Calculated properties

Experimentally, CuGaSe2 (I-42d) has a volume of 21.76 Å³/atom (293 K, diffraction). When chalcopyrite CuGaSe2 (I-42d) is calculated with r2SCAN+rVV10, the cell volume per atom is 21.5 A^3/atom.

Experimentally, Ba4Au3Ge20 (Pm-3n) has a volume of 23.32 Å³/atom (diffraction). We ran optB86b-vdW on Ba4Au3Ge20 (Pm-3n, no. 223) and found that its cell volume per atom is 23.8 A^3/atom.

When SrMgSnSe4 (Fdd2) is measured, the volume is 28.47 Å³/atom (293 K, diffraction). We ran r2SCAN+rVV10 on SrMgSnSe4 (Fdd2) and found that its cell volume per atom is 28.6 A^3/atom.

Experiment gives AgCl (Fm-3m) a volume of 21.33 Å³/atom (diffraction). We ran B3LYP on rock-salt AgCl (Fm-3m) and found that its cell volume per atom is 23.4 A^3/atom.